L10 NiFe (P4/mmm); RPBE; D(E) averaged from about 0.2 eV below to about 0.2 eV above EF: 0.656 states/eV per atom; mean magnitude of the group velocity on the Fermi surface: 4.700 10⁵ m/s; spin polarization ratio near the Fermi energy: -53.06 %; maximum spin magnetic moment on a single atom: 2.763 Bohr magnetons [observed: Fe0.5Ni0.5 (alloy, Fm-3m): ordered moment 2.54 μB (single crystal, for Fe, 300 K, disordered, neutron scattering)]
Cd2Zn3Se5 (cadmium zinc selenide) (R3m, no. 160); Stillinger-Weber (force field); average volume per atom: 24.6 Å3/atom
Cu2InGaTe4 (copper indium gallium telluride) (I-4, no. 82); RPBE+D3; calculated minimum direct energy gap: 0.322 eV [observed: Cu2InGaTe4 (alloy, I-42d): band gap 1.27 eV (film, optical absorption)]
MgZnO2 (Cm); rigid-ion Morse (force field); energy difference ΔE with respect to the Cm arrangement having 56% dissimilar-atom pairs: 0.899 meV/atom
C40 CrSi2 (P6222), +2% uniaxial strain along [0001]; PBEsol (remark: without LO-TO splitting); maximum zone-center phonon frequency (no LO-TO splitting): 470 cm-1 [observed: unstrained CrSi2 (P6422): highest zone-centre phonon 456 cm⁻¹ (single crystal, 295 K, circularly polarised Raman)]
CrSBr (Pmmn, no. 59), FM; HSE06; calculated Eg: 1.86 eV [observed: CrSBr (Pmmn): band gap 1.5 eV (single crystal, direct, approximate value)]
WMoO6 (tungsten molybdenum oxide) (Pmm2, no. 25), -0.75% strain applied along the [001] axis; PBE+rVV10L+U (remark: doubtful); directionally averaged hole effective mass (harmonic mean): 1.681 m0
PtPd2Li2SN8 (C2/m, no. 12), +2.25% shear, axes [010] and [001]; PW91; D(E) averaged from about 0.4 eV below to about 0.4 eV above EF: 0.571 states/eV per atom
Hf2S3Se (P3m1, no. 156), external pressure of 4 GPa; GW (G₀W₀@PBE); calculated Eg: 0.89 eV
cubic SrTiO3 (Pm-3m); LDA (remark: doubtful); directionally averaged hole effective mass (harmonic mean): 1.084 m0
double perovskite BiYBa2O6, same cell size and shape as Ba2YNbO6; PBE; mean distance to the closest neighbouring atom: 2.274 Å; average distance from the Bi site to its 6 nearest neighbors: 2.079 Å
wurtzite AlP, external pressure of 4 GPa; MACE-MPA-0 (machine-learned potential); average volume per atom: 20.0 Å3/atom
In2GaAl3Sb6 (indium gallium aluminum antimonide) (P3m1, no. 156); r2SCAN; shear sound speed (polycrystalline): 2.400 km/s; Debye characteristic temperature from elastic data: 252.4 K
L12 AlPt3; r2SCAN; C44: 123.9 GPa; isotropic Poisson ratio (VRH): 0.319; longitudinal wave speed cL in a polycrystal: 4.731 km/s; shear sound speed (polycrystalline): 2.440 km/s; Debye characteristic temperature from elastic data: 331.8 K
HgCd2S2Se (P3m1, no. 156), biaxial ε∥ = +1.6%, (0001) plane; PBE+D3(BJ); E_strained − E_unstrained: 3.513 meV/atom; ⟨σ∥⟩ (tension positive): 1.303 GPa
delafossite CoPdO2 (R-3m, no. 166); PBEsol; density ρ: 8.132 g/cm^3; mean distance to the closest neighbouring atom: 1.909 Å; a-axis length: 2.814 Å; c lattice constant: 17.63 Å; average distance from the Pd site to its 2 nearest neighbors: 1.983 Å [observed: a = 2.83, c = 17.745 Å (3R delafossite, powder X-ray diffraction)]